First-principles data

formula  symmetry  theory  shear modulus [GPa]  Young's modulus [GPa]  experimental value
monoclinic Bi<sub>3</sub>Se<sub>2</sub>Te<sub>2</sub>  #12  r2SCAN+rVV10  10  27  -
ε-CW<sub>2</sub>  -  r2SCAN  176  454  Young's modulus = 444 GPa (polycrystal, extrapolated to zero porosity from the density dependence)
ZrRh3Zn2  P-3m1  r2SCAN  73  194  -
orthorhombic CuInMg<sub>2</sub>S<sub>4</sub>  #31  r2SCAN  23  61  -
orthorhombic B<sub>3</sub>LaNiO<sub>7</sub>  #67  r2SCAN+U  123  308  -
orthorhombic Si<sub>2</sub>V  #63  r2SCAN  110  269  Si2V (P6222): shear modulus = 147.9 GPa (single crystal, Hill average of measured single-crystal elastic constants), Young's modulus = 331 GPa
cubic MgPm<sub>2</sub>Se<sub>4</sub>  #227  r2SCAN+rVV10  19  51  -
CsCl-type LiPd  Pm-3m  r2SCAN  32  84  -